Computed values

CaIrO3-type magnesium metasilicate (+2% [010] uniaxial strain) was studied in r2SCAN (remark: without LO-TO splitting), where its highest optical phonon frequency at Γ equals 830 cm⁻¹. Measurements on unstrained MgSiO3 (R-3) find a highest zone-centre phonon of 802 cm⁻¹ (powder, 293 K, Raman spectroscopy).
Within MACE-MPA-0 (machine-learned potential), HfMo2CN2 [I4mm] is found to have a lowest zone-center optical phonon frequency (negative if imaginary) of 96.66 cm⁻¹.
Within PBEsol+D3(BJ)+SOC, NiAs-type BaO [P63/mmc] (+2.4% uniaxial strain along [1-100], other dimensions held) is found to have a calculated smallest direct gap of 2.375 eV. As measured, unstrained BaO (NaCl type, Fm-3m) has a smallest direct gap of 3.98 eV (single crystal, 2 K, direct gap at X point).
Within PBEsol, InAl2P2As [I-4m2] is found to have a formation energy from the elements of -0.40 eV atom⁻¹.
cubic boron arsenide (under an applied pressure of 12 GPa) was studied in HSE06, where its calculated smallest direct gap equals 4.228 eV. When BAs (zinc blende, F-43m) at ambient pressure is measured, the smallest direct gap is 4.12 eV (300 K, spectroscopic ellipsometry).
orthorhombic-I hafnium oxide was studied in PBEsol (remark: without LO-TO splitting), where its highest optical phonon frequency at Γ equals 769 cm⁻¹. In experiments on HfO2 (P21/c), the highest zone-centre phonon is 773 cm⁻¹ (Raman scattering).
intermetallic Ta2V3 [Fmmm] (under an applied pressure of 12 GPa) was studied in SevenNet-0 (machine-learned potential) (remark: without LO-TO splitting), where its highest optical phonon frequency at Γ equals 306 cm⁻¹.
the lithium chromium indium oxide Li2CrInO4 [C2/m] was studied in HSE06, where its largest local spin magnetic moment μ_spin equals 2.861 μ_B.
Within PBEsol, intermetallic WRh3 [Pm-3m] is found to have a formation energy from the elements of -0.25 eV atom⁻¹.
Li2CdGeSe2Te2 [Fmm2] was studied in HSE12s, where its me* equals 0.27 m_0.
Within PBEsol, Sn5GeSi3C [Cm] is found to have a lowest zone-center optical phonon frequency (negative if imaginary) of 49.60 cm⁻¹.
Within HLE16, NaCdPO4 (sodium cadmium phosphate) [I-4] ((100) biaxial strain, ε = +3%) is found to have an orientationally averaged electronic relative permittivity εr,∞ of 2.142 and a polarization-averaged long-wavelength refractive index of 1.464.